[r2SCAN] orthorhombic perovskite RbNbO3, Va_O[0] (next to 1 Nb), 30-atom supercell: greatest distance moved by any host atom = 0.496 Å
[rev-vdW-DF2] monoclinic ordered GeSb2Se1.5Te2.5 (space group Cm): hole conductivity effective mass (directional harmonic mean) = 0.141 m₀
[PBEsol] rhombohedral Al5N2P2As (space group R3m), Va_N[0] (site 1 of 2), 30-atom supercell: DOS within ~0.4 eV of EF = 0.135 states/eV per atom
[LDA] WMo3N4 (space group P-3m1): DOS within ~0.4 eV of EF = 0.396 states/eV per atom
[PBE+D3(BJ)] rhombohedral Sc2SeTe2 (space group R3m): a-axis lattice constant = 3.999 Å, c = 29.16 Å, crystal density = 5.230 g/cm^3, ⟨dNN⟩ = 2.773 Å, average spacing between neighboring layers = 9.721 Å
[rVV10] TiMoS2Se2 (space group P3m1), As substituting for S (next to 3 Mo), 1 in 8: DOS within ~0.4 eV of EF = 0.428 states/eV per atom
[r2SCAN] (001) rutile VO2 surface (space group P4_2/mnm), 4.3 Å thick film (remark: doubtful: it includes the strain energy of another functional's geometry): surface energy = 1.77 J m-2
[PBE0@PBE] monoclinic ordered HfS0.5Se1.5 (space group Pm), two-dimensional structure, 1L: calculated lowest direct band-gap energy E_dir = 2.241 eV [experimental value: bulk HfS0.5Se1.5 (alloy, P-3m1): band gap = 1.35 eV (300 K, optical absorption edge)]